Formula  Space group  System  Theory  Remark  Result  experiment
ScTe5  Cmcm  -  r2SCAN+D4  -  shear modulus 11 GPa; Young's modulus 28 GPa  -
Sb2Se2S  R-3m  no spin  HSE06+D3  -  calculated band gap 0.1 eV  Sb2Se2S (alloy, Pnma): band gap = 1.25 eV (nanostructure, optical absorption)
Na2Sb4O11  R-3c  (01-12) surface  r2SCAN  -  ionization potential 6.5 eV  -
NaBa6  P-1  -  r2SCAN  the magnetic order is undecided  largest atomic moment 0.12 μB; magnetisation 0.02 T; size of the spin polarisation at Fermi level 19 %  -
BaFe$_4$Mn$_2$O$_{11}$  P6$_3$/mmc  -  r2SCAN+U  -  energy of formation -1.9 eV per atom  -
B$_2$Cr$_5$Si  I4/mcm  -  r2SCAN  -  calculated band gap 0.0 eV  -
Cd$_4$MgSe$_5$  I$\bar{4}$  -  r2SCAN with independent particles and G0W0's gap, at 589 nm  -  birefringence at 589 nm, if that lies below the direct gap 0.002; refractive index at 589 nm, if that lies below the direct gap 2.54  -
LiNbO$_2$ (lithium niobite)  P6$_3$/mmc  -  r2SCAN  -  highest vibration at Γ, without the longitudinal shift 715 cm⁻¹; scattering efficiency of the strongest Raman line between 700 and 1400 cm⁻¹ 0.0 10⁻⁹ per cm and steradian; scattering efficiency of all the Raman lines between 700 and 1400 cm⁻¹, longitudinal ones aside 0.0 10⁻⁹ per cm and steradian  -
MnB (manganese monoboride)  Cmcm  -  r2SCAN  -  bulk modulus 252 GPa  -
Cs$_2$SSe$_2$Si  C2/m  -  r2SCAN+rVV10  -  net moment 0.0 μB per atom  -
perovskite MnO$_3$V  Pnma  -  r2SCAN+U  without LO-TO splitting  top optical phonon 740 cm⁻¹  -
fcc cobalt  -  (111) slab  r2SCAN  -  work function 5.1 eV  Co (fcc, Fm-3m): work function = 5 eV
Ge2TeSe2  Cc  -  r2SCAN+rVV10  -  lattice thermal conductivity in its best direction at 300 K by the Boltzmann equation in r2SCAN 0.45 W/(m K)  -
Cd4BeS5  I-4  gap: HSE06, wavelength: 589, thickness: 30  an independent-particle absorption spectrum (r2SCAN, shifted to HSE06's gap)  -  calculated height of the onset of absorption above the band gap 0.03 eV; refractive index at 589 nm 2.43; birefringence at 589 nm 0.009  -
K$_2$PdSe$_2$  Immm  -  strained cells' levels (r2SCAN, without spin-orbit coupling)  -  holes' deformation potential 1.0 eV  -
AgGa3As2Se2  P-4m2  -  r2SCAN+rVV10  -  bulk modulus 67 GPa  -
In$_2$O$_6$SnZn  R3  -  r2SCAN  -  density 7.02 g/cm³; energy above competing phases 40 meV/atom; cohesive energy 4.43 eV/atom  -
K$_2$PtS$_2$  Immm  temperature: 600, bands: hse06, carriers: electrons, doping: 19  r2SCAN's bands fitted to HSE06's (with spin-orbit coupling)  -  band gap of the bands used, in HSE06 with spin-orbit coupling 2.42 eV  -
Ag$_2$Li$_2$Sr  P4/mmm  (111) slab  PBEsol  -  work function 3.2 eV  -
CuInSeS  I212121  -  r2SCAN+rVV10  -  lattice thermal conductivity along a at 300 K by the Boltzmann equation in r2SCAN 7.03 W/(m K); lattice thermal conductivity along b at 300 K by the Boltzmann equation in r2SCAN 6.86 W/(m K); lattice thermal conductivity along c at 300 K by the Boltzmann equation in r2SCAN 6.46 W/(m K); free path beyond which half of the heat is carried at 300 K by the Boltzmann equation in r2SCAN 199.5 nm; mean lattice thermal conductivity with one isotope of each element at 300 K by the Boltzmann equation in r2SCAN 6.83 W/(m K); share of the heat-carrying phonons' scattering that is by four-phonon collisions at 300 K by the Boltzmann equation in r2SCAN 18.7 %  -
defect chalcopyrite CdGa2Te4  I-4  (110) surface  r2SCAN+rVV10  may be polar  surface energy 0.5 J/m²  -
Ga$_4$Ni$_4$Y$_3$  I$\bar{4}$3m  -  r2SCAN  -  density 6.75 g/cm³; energy above competing phases 51 meV/atom; cohesive energy 4.44 eV/atom; states at Fermi level 0.52 per eV per atom  -
MgTe$_3$Zn$_2$  Cc  -  HSE06  -  lattice thermal conductivity in its best direction at 300 K by the Boltzmann equation in HSE06 12.78 W/(m K)  -
half-Heusler PtSbSc  F$\bar{4}$3m  -  Boltzmann equation in the hybrid HSE06  -  share of the lattice thermal conductivity that is tunnelling between modes at 300 K by the Boltzmann equation in HSE06 0.50 %; ratio of the best direction's lattice thermal conductivity to the worst's at 300 K by the Boltzmann equation in HSE06 1.00; lattice thermal conductivity in its worst direction at 300 K by the Boltzmann equation in HSE06 13.94 W/(m K); mean width of the phonons, as a share of their frequency, in HSE06 at 300 K 0.5 %; mean lattice thermal conductivity at 300 K by the Boltzmann equation in HSE06 13.94 W/(m K)  -
CrO$_6$Sc$_3$  R$\bar{3}$  -  r2SCAN+DMFT at 600 K with no U on the anions  -  photon energy at which an insulator's absorption reaches 5 per μm by DMFT 4.2 eV; solar absorptance of a 200 nm film by DMFT 3.4 %; absorption coefficient at 633 nm by DMFT 0.0 per μm; reflectance at 633 nm by DMFT 14 %; gap of the paramagnet in DMFT's optics 2.6 eV  -
AgAlBr$_4$ (silver tetrabromoaluminate)  P$\bar{4}$2c  -  HSE06  -  net moment 0.0 μB per atom  -
BaO$_3$Zn$_2$  Cmc2$_1$  -  DD-r2SCANH with spin-orbit coupling  -  excess of the least direct gap over the band gap by DD-r2SCANH 0.00 eV  -
CaCl$_8$Fe$_2$  C2/c  -  r2SCAN+U+rVV10  -  bulk modulus 12 GPa  -
MgSe$_3$Zn$_2$  Cc  -  r2SCAN  -  lattice thermal conductivity along a at 300 K by the Boltzmann equation in r2SCAN 11.99 W/(m K); lattice thermal conductivity along b at 300 K by the Boltzmann equation in r2SCAN 10.69 W/(m K); lattice thermal conductivity along c at 300 K by the Boltzmann equation in r2SCAN 11.95 W/(m K); free path beyond which half of the heat is carried at 300 K by the Boltzmann equation in r2SCAN 156.5 nm; mean lattice thermal conductivity with one isotope of each element at 300 K by the Boltzmann equation in r2SCAN 11.89 W/(m K); share of the heat-carrying phonons' scattering that is by four-phonon collisions at 300 K by the Boltzmann equation in r2SCAN 13.9 %  MgSe3Zn2 (alloy, P63mc): thermal conductivity = 2.287 W/(m K) (295 K, photopyroelectric calorimetry)
Cu2Ga2TeS3  C2  gap: HSE06, wavelength: 589, thickness: 500  an independent-particle absorption spectrum (r2SCAN+rVV10, shifted to HSE06's gap)  -  calculated height of the onset of absorption above the band gap 0.10 eV; refractive index at 589 nm 3.11; birefringence at 589 nm 0.058  -
CuGaMn  P6$_3$/mmc  -  r2SCAN  -  density 7.57 g/cm³; energy above competing phases -2 meV/atom; cohesive energy 3.51 eV/atom; states at Fermi level 0.28 per eV per atom  -
HgTe$_4$Zn$_3$  I$\bar{4}$2m  -  r2SCAN  -  calculated band gap 1.1 eV  -